Calculated properties

CdAl2HfO6 [P-3m1], +3% biaxial strain in the (0001) plane, other dimensions held
functional: LDA
calculated E_gap: 1.73 eV

monoclinic ordered Sn0.75Ge0.25O [C2/m]
functional: rev-vdW-DF2
direction-averaged hole mass mh (harmonic mean): 2.547 m₀

tetragonal silver thiogallate, +2% biaxial strain in the (001) plane, other dimensions held
functional: PBE
remark: doubtful
energy difference ΔE with respect to the unstrained lattice: 6.521 meV per atom

rhombohedral ordered Cd0.2Zn0.8Te [R3m]
functional: SevenNet-l3i5+D3(BJ) (machine-learned potential)
remark: without LO-TO splitting
maximum zone-center phonon frequency (no LO-TO splitting): 186 cm-1

tetragonal germania (GeO2) [I4/mmm]
functional: r2SCAN
E_f: -1.67 eV/atom
experiment: GeO2 (phase not stated): formation enthalpy -580 kJ/mol (298 K)

CoAg2Cu [Pmm2], +3% biaxial strain in the (001) plane
functional: PBE
electronic density of states near the Fermi level (within about 0.2 eV): 0.995 states/eV per atom
spin polarisation in the vicinity of the Fermi level: -71.15 %
largest atomic spin magnetic moment: 1.716 Bohr magnetons

monoclinic nickel tungstate (NiWO4) [P2/c], spins alternating (001) planes
functional: mBJ
largest atomic spin magnetic moment: 1.773 Bohr magnetons
experiment: NiWO4 (P2/c): ordered moment 2.25 μB (for Ni, by neutron diffraction, on a single crystal)

trigonal HfZrS3Se [P3m1], +2% uniaxial strain along [0001]
functional: MACE-MPA-0+D3(BJ) (machine-learned potential)
lowest Γ-point phonon frequency excluding acoustic modes (imaginary reported as negative): 21.18 cm-1

tetragonal Ba2MnReSb4 [I-4m2], +1.5% uniaxial strain along [110]
functional: SevenNet-0 (machine-learned potential)
energy difference ΔE with respect to the unstrained lattice: 1.097 meV per atom
uniaxial tensile stress (negative in compression): 0.776 GPa

rhombohedral Hf3Si3N8 [R3]
functional: PBEsol
lattice parameter a: 9.133 Å
c-axis length: 6.667 Å
theoretical density: 7.569 g/cm^3
mean nearest-neighbour distance: 1.803 Å
minimum distance from Hf to its nearest neighbors: 1.965 Å
distance from hafnium to the furthest atom in its first coordination sphere: 2.198 Å

CdZnSi2O6 [R3], +1% uniaxial strain along [1-100]
functional: PBEsol
calculated direct gap Eg,dir: 3.114 eV

monoclinic HfZrS2Se2 [Cm], +2.25% uniaxial strain along [001]
functional: HSE06
calculated E_gap: 1.18 eV

trigonal AsVS2Se2 [P3m1]
functional: LDA
remark: doubtful: it includes the strain energy of another functional's geometry
E_f: -0.38 eV/atom

cubic B4Sb3P [P-43m]
functional: MACE-MPA-0 (machine-learned potential)
remark: without LO-TO splitting
maximum zone-center phonon frequency (no LO-TO splitting): 480 cm-1

WMo3S6Te2 [Imm2], +1.5% biaxial strain in the (010) plane
functional: r2SCAN+D3(BJ)
electron effective mass m*: 0.49 m₀

VGa3 [Pm-3n], at 10 GPa
functional: rSCAN
remark: not the ground state
electronic density of states near the Fermi level (within about 0.2 eV): 0.597 states/eV per atom
spin polarisation in the vicinity of the Fermi level: 26.27 %
largest atomic spin magnetic moment: 2.277 Bohr magnetons

rock salt titanium nitride, +1% uniaxial strain along [001]
functional: MEAM (force field)
cell volume per atom: 9.7 Å³/atom
experiment: unstrained TiN (Fm-3m): volume 9.51 Å³/atom (diffraction)

orthorhombic In2BP2As [Imm2]
functional: r2SCAN
calculated E_gap: 0.56 eV

tetragonal ReRh [P4/mmm], +1% uniaxial strain along [110]
functional: vdW-DF-C09
cell volume per atom: 14.0 Å³/atom

monoclinic Lu2O3 [C2/m]
functional: PW91
E_f: -3.62 eV/atom
experiment: Lu2O3 (C-type, Ia-3): formation enthalpy -1878 kJ/mol, or -3.893 eV/atom

orthorhombic zinc metasilicate (ZnSiO3) [Pnma]
functional: MACE-MPA-0 (machine-learned potential)
Debye temperature from elastic wave velocities: 782.1 K

HfZr3C4 [Pm-3m], +1% uniaxial strain along [111]
functional: r2SCAN
lattice parameter a: 4.702 Å
theoretical density: 7.988 g/cm^3
mean nearest-neighbour distance: 2.351 Å
minimum distance from Hf to its nearest neighbors: 2.351 Å
distance from hafnium to the furthest atom in its first coordination sphere: 2.351 Å
⟨ε⊥⟩: -0.200 %

CoMoSi2 [P4/mmm]
functional: r2SCAN
cell volume per atom: 12.2 Å³/atom

orthorhombic TiNbAl6 [Cmmm]
functional: PBEsol+SOC
electronic density of states near the Fermi level (within about 0.2 eV): 0.317 states/eV per atom

CaC2-type barium peroxide
functional: PBEsol
lowest Γ-point phonon frequency excluding acoustic modes (imaginary reported as negative): 163.1 cm-1

tetragonal BaPbTiSnO6 [P42/mmc], -0.8% uniaxial strain along [001]
functional: PBE
cell volume per atom: 13.5 Å³/atom

monoclinic ordered W0.5Mo0.5O3 [P21/m]
functional: HSE06@PBE
calculated direct gap Eg,dir: 1.805 eV

orthorhombic Mg2TlAlCl8 [Cmmm], at 2 GPa
functional: PBE+D3
electron effective mass m*: 0.57 m₀

cubic cobalt (Co) [Im-3m]
functional: PBEsol
remark: doubtful: the cell is unstable against strain in DFT
second-order elastic constant C11: 195.9 GPa
second-order elastic constant C12: 246.4 GPa
second-order elastic constant C44: 147.9 GPa

MnCoPt6 [Pmm2]
functional: PBEsol
net magnetization: 0.88 μB/atom

orthorhombic NaIO2Cl2 [Cmcm]
functional: PBEsol
remark: doubtful
direction-averaged hole mass mh (harmonic mean): 2.628 m₀

monoclinic HfNbW2O8 [C2/m]
functional: LDA (VWN)
electronic density of states near the Fermi level (within about 0.4 eV): 0.535 states/eV per atom